Computed values

Mg3CaSe4 (Cm, monoclinic), at 2 GPa | PET-OMat-S (machine-learned potential) | volume 26 Å³ per atom
B3As2Sb (I-4m2, tetragonal), -1% isotropic strain within the (001) plane | HSE06 | calculated smallest direct gap 1.618 eV
Ga3InP3Sb (R3m, rhombohedral) | r2SCAN | lattice constant a 4.055 Å | lattice constant c 39.91 Å | density 4.721 g/cm³ | mean distance to the nearest neighbour 2.424 Å
In2Ag2SeS3 (C2, monoclinic) | PET-OMat-S (machine-learned potential) | volume 26 Å³ per atom
B20 AlPd | PBEsol | lowest optical phonon at the zone centre (negative if imaginary) 131.1 cm⁻¹
CdTe (P42/mnm) | PBEsol | calculated band gap 0.8 eV [experiment: CdTe (phase not stated): band gap 1.44 eV (298 K, one of two phases listed, phase not identified)]
Pt2BaAs2 (I4/mmm, tetragonal) | SCAN+rVV10 | density of states within about 0.2 eV of the Fermi level 0.434 states/eV per atom
H4MgCdO4 (P1) | r2SCAN | calculated band gap 3.3 eV
NiCuRh4La2B2 (I4/mmm, tetragonal) | SevenNet-l3i5 (machine-learned potential) | bulk modulus 144 GPa
InScK2O4 (P2/m, monoclinic) | MACE-MPA-0+D3(BJ) (machine-learned potential) | lowest optical phonon at the zone centre (negative if imaginary) 111.0 cm⁻¹
CoFe2 (I4/mmm, tetragonal), at 16 GPa | PBEsol | density of states within about 0.2 eV of the Fermi level 0.685 states/eV per atom | mean Fermi velocity 3.978 10⁵ m/s | spin polarisation near the Fermi level -20.12 % | largest spin moment on one atom 2.525 μB
BSe (Fmm2, orthorhombic) | r²SCAN+D3(BJ) (remark: without LO-TO splitting) | top optical phonon 1002 cm⁻¹
PbMg2Se4 (I-42m, tetragonal) | PBEsol | elastic constant C13 22.28 GPa | elastic constant C33 40.10 GPa | elastic constant C44 18.69 GPa | Poisson's ratio (Hill average) 0.286 | longitudinal speed of sound in a polycrystal 2.710 km/s | transverse speed of sound in a polycrystal 1.485 km/s
orthorhombic perovskite InYO3 | r2SCAN | lowest optical phonon at the zone centre (negative if imaginary) 46.12 cm⁻¹ | mean electronic relative permittivity 4.222 | long-wavelength refractive index (mean over directions) 2.055
M-type TaLuO4 | MACE-MPA-0 (machine-learned potential) | volume 12 Å³ per atom [experiment: TaLuO4 (P2/c): volume 11.92 Å³/atom (diffraction)]
RhAgO2 (P6_3/mmc, hexagonal) | PBEsol | volume 12 Å³ per atom
Pb2Cd2SSe2Te (Amm2, orthorhombic) | PBEsol (remark: without LO-TO splitting) | top optical phonon 240 cm⁻¹
AlGa2P2As (Cm, monoclinic) | PBEsol | bulk modulus 80 GPa
CdCaBaP2 (Cmc2_1, orthorhombic) | LDA (remark: doubtful: it includes the strain energy of another functional's geometry) | energy of formation -1.0 eV per atom
RhNaKRbH6 (P3m1, trigonal) | r2SCAN (remark: without LO-TO splitting) | top optical phonon 1834 cm⁻¹
RhAuCuZn (Pmmm) | PBEsol | lattice constant a 3.511 Å | lattice constant b 3.864 Å | lattice constant c 4.046 Å | density 12.97 g/cm³ | mean distance to the nearest neighbour 2.611 Å
CdNaCs2F6 (Fm-3m, cubic) | AM05 | lowest optical phonon at the zone centre (negative if imaginary) 52.56 cm⁻¹
perovskite KMgF3 (Pm-3m) | PET-OMAD-S (machine-learned potential) | Poisson's ratio (Hill average) 0.237 | longitudinal speed of sound in a polycrystal 6.512 km/s | transverse speed of sound in a polycrystal 3.824 km/s | elastic Debye temperature 540.6 K [experiment: Poisson's ratio 0.233 (cubic perovskite, 293 K, Hill average of single-crystal elastic constants, ultrasonic pulse), longitudinal speed of sound 6.683 km/s (cubic perovskite, 298 K, Hill average of single-crystal elastic constants, ultrasonic pulse), transverse speed of sound 3.938 km/s (perovskite, single crystal, 298 K, Hill average of single-crystal constants, ultrasonic pulse), Debye temperature 557 K (perovskite, single crystal, 298 K, from elastic constants, from Hill average velocities, ultrasonic pulse)]
TiZr2HfO8 (P-42m, tetragonal), +1% equibiaxial strain in (100), other strain components zero | RS-DDH | calculated band gap 5.4 eV
Mg6Ga3Si2Ge (C2) | PBEsol | lowest optical phonon at the zone centre (negative if imaginary) 74.46 cm⁻¹
Zn2Mg3O5 (C2/m, monoclinic), +0.75% isotropic strain within the (010) plane | rigid-ion Morse (force field) | volume 9 Å³ per atom
CuAu-ordered AlGaAs2 (P-4m2, tetragonal), -0.75% isotropic strain within the (100) plane | LDA | energy relative to the unstrained cell 1.222 meV/atom | mean in-plane stress, positive in tension -1.173 GPa
BClBrI (P2_1/m, monoclinic) | PET-OMat-S+D3(BJ) (machine-learned potential) | volume 33 Å³ per atom
Mg5Zn (P-62m) | r2SCAN | density of states within about 0.2 eV of the Fermi level 0.330 states/eV per atom | Drude plasma energy (mean over directions) 6.420 eV | Drude plasma energy (in the basal plane) 6.042 eV | Drude plasma energy (along c) 7.117 eV | resistivity times mean free path, ρλ (mean over directions) 12.20 10⁻¹⁶ Ω m² | resistivity times mean free path, ρλ (in the basal plane) 13.63 10⁻¹⁶ Ω m²
Ti3Co2Ga3 (P-62m) | PBEsol | volume 14 Å³ per atom
Nb2WAu2 (I4/mmm) | LDA | density of states within about 0.2 eV of the Fermi level 0.535 states/eV per atom
V6MoRh (Cmmm) | HSE06 (remark: without LO-TO splitting) | top optical phonon 328 cm⁻¹